Calculated properties

LiSi$_2$P$_3$ [Imm2] was studied in SOGGA11-X, where its calculated energy band gap equals 2.62 eV.

Within HSE06, CdZnSeTe [R3m] (cell parameters taken from HgZnSeTe) is found to have a calculated energy band gap of 0.85 eV.

ZnGa2Se4 [P-42m] was studied in HSE06, where its calculated energy band gap equals 2.15 eV. Experiment gives ZnGa2Se4 (phase not stated) a band gap of 2.2 eV (298 K, approximate value).

WAsO$_4$ [Amm2] was studied in HSE12s, where its calculated energy band gap equals 0.00 eV.

Sc2S3 [R-3c] (-0.8% biaxial strain in the (11-20) plane) was studied in PBEsol, where its calculated energy band gap equals 1.39 eV. When unstrained Sc2S3 (Fddd) is measured, the band gap is 2.8 eV.

Within HSE06+D3(BJ), hexagonal Sb2Te [P-3m1] (+2% biaxial strain in the (0001) plane) is found to have a calculated energy band gap of 0.00 eV.

Within rMS-RPBEl, Mg$_3$HgO$_4$ [P3m1] is found to have a calculated energy band gap of 0.39 eV.

Within HSE06, Mn2OsC6As6 [P-31m] (remark: doubtful) is found to have a calculated energy band gap of 0.22 eV.

Mg$_2$SiO$_4$ [P$\bar{3}$m1] was studied in r2SCAN, where its calculated energy band gap equals 5.62 eV. Experiment gives Mg2SiO4 (forsterite, olivine, Pnma) a band gap of 8.8 eV (approximate).

LaPt$_3$Al$_2$ [P6/mmm] (shear strain of +4.5% between the [0001] and [11$\bar{2}$0] directions) was studied in HSE06, where its calculated energy band gap equals 0.00 eV.

SnS$_2$ [P2$_1$/c] was studied in LDA, where its calculated energy band gap equals 1.38 eV. In experiments on SnS2 (hexagonal, P-3m1), the band gap is 2.3 eV.

Al2In2AsBi3 [Pmm2] was studied in HSE06, where its calculated energy band gap equals 0.00 eV.

Within r2SCAN, MgHg$_4$STe$_4$ [Imm2] (under uniaxial strain of -1% in the [001] direction) is found to have a calculated energy band gap of 0.00 eV.

Within HSE06+D3(BJ), ScOBr [Pmmn] is found to have a calculated energy band gap of 4.85 eV.

Within EV93, GaN (under uniaxial strain of -2.4% in the [1$\bar{1}$00] direction) is found to have a calculated energy band gap of 2.15 eV. In the lab, unstrained GaN (hexagonal, P63mc) shows a band gap of 3.5 eV (0 K).

Within HSE12s, Cr3N [P6322] (-4.5% biaxial strain in the (0001) plane, other dimensions held) is found to have a calculated energy band gap of 0.00 eV.

Within mBJ, GaAlNP [Pmc2$_1$] (at 9 gigapascals) is found to have a calculated energy band gap of 1.26 eV.

MgO [P3m1] was studied in r²SCAN+D3(BJ)-ATM, where its calculated energy band gap equals 4.33 eV. Measurements on MgO (rock-salt, Fm-3m) find a band gap of 8.0 eV (approximate value).

Within PBEsol, ZnSi$_3$ [P$\bar{6}$m2] is found to have a calculated energy band gap of 0.00 eV.

MgYAl$_4$ [Immm] was studied in HSEsol+SOC, where its calculated energy band gap equals 0.00 eV.

Li$_2$YGaTe$_4$ [I$\bar{4}$] was studied in DD-PBE0, where its calculated energy band gap equals 2.61 eV.

CuAgGe$_2$N$_2$O$_2$ [Pm] was studied in RS-DDH, where its calculated energy band gap equals 2.55 eV.

T′-La$_2$CuO$_4$ (biaxially strained by -1.5% in the (100) plane) was studied in HISS, where its calculated energy band gap equals 0.00 eV.

NbAl [P2$_1$3] was studied in PBEsol+DMFT, where its calculated energy band gap equals 0.00 eV.

Within HSE06, ReIr$_5$ [Cmmm] (biaxially strained by +1.5% in the (001) plane) is found to have a calculated energy band gap of 0.00 eV.

NiPt$_3$Al [Cm] was studied in r²SCAN+rVV10, where its calculated energy band gap equals 0.00 eV.

Within rev-vdW-DF2, Y$_2$GaN$_3$ [Immm] is found to have a calculated energy band gap of 1.07 eV.

Within SCAN0, GeSi$_5$ [I$\bar{4}$m2] (at 1 gigapascals) is found to have a calculated energy band gap of 1.85 eV.

RbK3O2 [P-4m2] was studied in LDA, where its calculated energy band gap equals 1.49 eV.

Within HSE06, BeCdGeS₂O₂ [C2] is found to have a calculated energy band gap of 2.45 eV.

Within HSE06, CdZn2STe2 [C222] is found to have a calculated energy band gap of 0.66 eV.

Within PBEsol, GeO$_2$ [Fm$\bar{3}$m] is found to have a calculated energy band gap of 0.00 eV. As measured, GeO2 (rutile, P42/mnm) has a band gap of 4.68 eV (10 K, optical absorption).